First-principles data

At the r2SCAN+rVV10 level, Na3 O7 W2 (space group P2_1/c) shows a difference in %R between polarizations (λ = 633 nm) of 1 points.

According to r2SCAN meta-GGA, the (211) surface of Be1 Mn2 Ni1 (space group P4/nmm) has an E_surf of 2.27 J/m².

At the r2SCAN meta-GGA level, La1 Na1 Sn6 (space group Fm-3m) shows a V/N of 27.1 Å³ per atom.

According to r2SCAN meta-GGA, the (100) surface of CsLuGeO4 (space group Pna21) has an E_surf of 0.34 J/m².

At the r2SCAN, with a whole hole level, C2 Mo1 Sc1 (space group P6_3/mmc) (element: C, hole: whole) shows a first inflection point of the C K-edge with a full core hole of 281.4 eV, a position of the first C K-edge XANES peak (full core hole) of 281.8 eV, a C K-edge XANES first-peak cross section (full core hole) of 0.505 Mb and a position of the carbon K-edge absorption maximum in the full core-hole (FCH) approximation of 286.0 eV.

According to r2SCAN meta-GGA, Ba1 H1 Mn2 N1 Te2 (space group Imm2) has a highest magnetic moment on any atom of 3.72 μ_B, a μ0M of 0.00 T and a ferromagnetic stabilization energy relative to the lowest competing magnetic order of -116 meV per magnetic atom.

At the r2SCAN+rVV10 level, As1 In1 Mg5 (space group P4/mmm) shows a formation energy from the elements of -0.19 eV per atom.

At the r2SCAN+rVV10 level, O6 Te2 Zr1 (space group P2_1/c) shows a magnetization M of 0.00 μB per atom.

At the r2SCAN meta-GGA level, Ca2 Ir1 O4 (space group P-62m) shows a calculated E_gap of 0.00 eV.

At the GGA-PBEsol level, the (10-11) surface of Cd1 Cs6 Ge6 Tl6 (space group R-3) shows an ionization potential of 2.54 eV.

According to r2SCAN meta-GGA, Be4 Hg1 Se2 Te2 (space group P3m1) has a V/N of 21.6 Å³ per atom.

According to r2SCAN meta-GGA, Mo2 Nb1 O16 Y5 (space group P2/c) has a V/N of 12.6 Å³ per atom.

At the r2SCAN meta-GGA level, MgPtO3 (space group R-3) (temperature: 300) shows a largest eigenvalue of κ_lat (r2SCAN, phonon BTE, T = 300 K) of 24.82 W m⁻¹ K⁻¹, an isotropic average of the lattice thermal conductivity tensor at 300 K without isotopic disorder (phonon Boltzmann equation, r2SCAN meta-GGA) of 21.35 W m⁻¹ K⁻¹, a relative weight of four-phonon processes in the scattering of heat-conducting phonons at 300 K (r2SCAN Boltzmann transport) of 4.2 %, a phonon MFP at 50% of cumulative κL at 300 K from the Boltzmann transport equation with r2SCAN of 73.8 nm, a lattice thermal conductivity along the a axis at 300 K from the Boltzmann transport equation with r2SCAN of 24.82 W m⁻¹ K⁻¹ and a component of the lattice thermal conductivity tensor along b at 300 K (DFT-r2SCAN, BTE) of 24.82 W m⁻¹ K⁻¹.

At the r2SCAN meta-GGA level, CdTeO3 (cadmium tellurite) (space group Pbca) shows a V/N of 15.1 Å³ per atom. As measured, CdTeO3 (Pnma) has a volume of 14.95 Å³/atom (293 K, diffraction).

According to r2SCAN+U, Bi5 O15 V3 (space group P1) has a crystal density of 7.33 g/cm^3 and an energy relative to the most stable decomposition products of 8 meV per atom.

At the r2SCAN meta-GGA level, Al2 B8 Ga2 Mg3 (space group P-3m1) shows a modulus of rigidity of 97 GPa and an elastic modulus (E) of 237 GPa.

At the r2SCAN meta-GGA level, Sc2MgB6 (space group P6/mmm) shows a crystal density of 3.34 g/cm^3, a cohesion energy of 5.88 eV per atom and a total density of states (TDOS) at EF of 0.177 per eV per atom.

At the r2SCAN meta-GGA level, Bi1 In3 Pb2 S8 (space group C2/m) shows a V/N of 25.4 Å³ per atom.

At the r2SCAN meta-GGA level, the (10-10) surface of C2 N1 Ta3 (space group P6_3/mmc) shows an E_surf of 2.58 J/m².

According to r2SCAN meta-GGA, Bi2Hg4TaF12 (space group P1) has a bulk modulus B of 21 GPa.

At the r2SCAN meta-GGA level, Ag1 Al1 K2 Sb2 (space group Ibam) shows a V/N of 29.9 Å³ per atom.

According to r2SCAN+rVV10, wurtzite InN (space group P63mc) has a crystal density of 6.92 g/cm^3, an energy relative to the most stable decomposition products of -128 meV per atom and a cohesion energy of 3.87 eV per atom. In experiments on it, the density is 6810 kg/m³, or 6.81 g/cm³ (wurtzite, 300 K) and the cohesive energy is 3.86 eV per atom (heats of formation).

According to r2SCAN meta-GGA, Al1 Cd1 Na1 S4 Sr1 (space group Pc) has a magnetization M of 0.00 μB per atom.

According to r2SCAN meta-GGA, Mg3VO2N2 (space group R-3m) has a difference in %R between polarizations (λ = 555 nm) of 3 points.